Simulation summary

A slab model of the (100) surface of In (thickness ≈ 8 Å, Al substituted for the outermost In) was studied in GGA-PBE, where its work function equals 4.23 eV.

Within GGA-PBEsol, a (11-20) slab of Ti2CN [R-3m] (4.5 Å thick) is found to have a work function of 3.88 eV.

As measured, NiSi (Pnma) has a work function of 4.82 eV. Within GGA-PBE, a (001) slab of MnP-type NiSi [Pnma] (14.1 Å thick) is found to have a work function of 4.49 eV.

Experimentally, CoSi2 (Fm-3m) has a work function of 4.77 eV (photoemission in ultrahigh vacuum). Within GGA-PBEsol, a (111) slab of fluorite-type CoSi2 (12.3 Å thick) is found to have a work function of 5.08 eV.